Simulation summary

- CaSrTi2O6 (Fm-3m): MACE-MPA-0 (machine-learned potential) enthalpy of formation -3.26 eV/atom
- MgFBr (P63/mmc), [1-100] axis strained uniaxially by -1.2%: WC calculated direct gap Eg,dir 3.915 eV
- Ca3Pb (Pm-3m), +1.6% uniaxial strain along [001]: LDA (remark: doubtful) D(E) averaged from about 0.2 eV below to about 0.2 eV above EF 0.307 states/eV per atom
- ScSbSe3, free-standing 2D crystal: PBEsol+SOC (remark: doubtful) valence band maximum below the vacuum level 5.00 eV
- beryllium fluoride (BeF2) (Fm-3m): GGA-PBE orientationally averaged electronic relative permittivity εr,∞ 2.541, zero-frequency electronic refractive index (directional average) 1.594, ne − no 0.000; vs expt.: BeF2 (phase not stated): refractive index 1.328 (at 589 nm)
- palladium (Pd), -2% equibiaxial strain in (110): GGA-PBEsol D(E) averaged from about 0.2 eV below to about 0.2 eV above EF 2.027 states/eV per atom, mean Fermi velocity ⟨vF⟩ 3.120 10⁵ m/s, total energy per atom referenced to zero strain 8.862 meV per atom, ⟨σ∥⟩ (tension positive) -5.071 GPa
- ordered NiGe0.5Si0.5 (P21/m), cell parameters taken from Pt2GeSi: GGA-PBE D(E) averaged from about 0.2 eV below to about 0.2 eV above EF 0.403 states/eV per atom
- WSi3O8 (C2/m): GGA-PBE mean bond length between the W site and its 6 nearest neighbours 1.994 Å
- ordered Ge0.5Si0.5O2 (P321): MS2 (remark: doubtful: it includes the strain energy of another functional's geometry) enthalpy of formation -2.11 eV/atom
- Fe3P2O10 (C2/m), [100] axis strained uniaxially by +1%: GGA-PBE d_max from Fe to its first coordination shell 2.145 Å, average Poisson strain -0.217 %
- CaAg4PSb (R3m): PET-MAD-S 1.6 (machine-learned potential) single-crystal elastic constant C44 13.36 GPa
- InGa2P2As (Cm): HSE06+D3(BJ) calculated direct gap Eg,dir 1.703 eV
- h-tungstic oxide (P6/mmm): GGA-PBE a-axis length 7.459 Å, c-axis length 3.834 Å, ρ 6.251 g/cm3, average nearest-neighbour interatomic distance 1.919 Å, shortest W nearest-neighbour distance 1.917 Å, d_max from W to its first coordination shell 1.920 Å; vs expt.: a = 7.298, c = 3.899 Å (powder, diffraction); WO3 (monoclinic, P21/c): density 7.2 g/cm³
- Li2TaVO6 (R-3): GGA-PBE enthalpy of formation -2.43 eV/atom
- TiMoRu2 (P4/mmm): PET-MAD-S 1.6 (machine-learned potential) Voigt–Reuss–Hill shear modulus 72.31 GPa, modulus of elasticity (Hill average) 192.9 GPa, single-crystal elastic constant C11 306.9 GPa, single-crystal elastic constant C12 94.51 GPa, single-crystal elastic constant C13 163.7 GPa, single-crystal elastic constant C33 288.7 GPa
- Ag2Na2Cl3Br (Pmm2), +0.8% biaxial strain in the (001) plane: GGA-PBE total energy per atom referenced to zero strain 0.281 meV per atom, ⟨σ∥⟩ (tension positive) 0.340 GPa
- ZrSiC2 (P63mc), -2% equibiaxial strain in (0001): GGA-PBEsol volume 12.7 Å³ per atom
- silicon dioxide (SiO2) (I4/mmm), at 9 GPa: GGA-PBE conduction-band effective mass 0.63 m_e; vs expt.: SiO2 (amorphous): electron mass 0.5 m_e (film, tunnelling effective mass, thermally grown thin oxide, Fowler-Nordheim tunnelling)
- PtPd2Ni3Si3 (Pm): GGA-PBEsol (remark: doubtful: it includes the strain energy of another functional's geometry) enthalpy of formation -0.62 eV/atom
- MgZnO2 (Pmm2): rigid-ion Morse (force field) Voigt–Reuss–Hill shear modulus 33.82 GPa, modulus of elasticity (Hill average) 93.66 GPa
- MgSc2HfO6 (P-3m1): GGA-PBEsol volume 12.0 Å³ per atom
- BaAlSi (P-6m2): PET-MAD-S 1.6 (machine-learned potential) lowest zone-centre optic mode frequency (negative when imaginary) 127.5 1/cm
- MgAlLuO4 (I4mm): GGA-PBE conduction-band effective mass 0.26 m_e
- Cu2InGaO4 (P-3m1), +2.4% equibiaxial strain in (0001): r²SCAN calculated direct gap Eg,dir 1.160 eV